DFT results

With HSE06, we obtain for YLF (lithium yttrium tetrafluoride) a HSE06 bulk modulus of 85 GPa, a shear modulus (HSE06) of 36 GPa and an elastic modulus E at the HSE06 level of 93 GPa. As measured, it has a bulk modulus of 81 GPa (Voigt average of ultrasonic elastic constants), a shear modulus of 32 GPa and a Young's modulus of 75.8 GPa (tetragonal).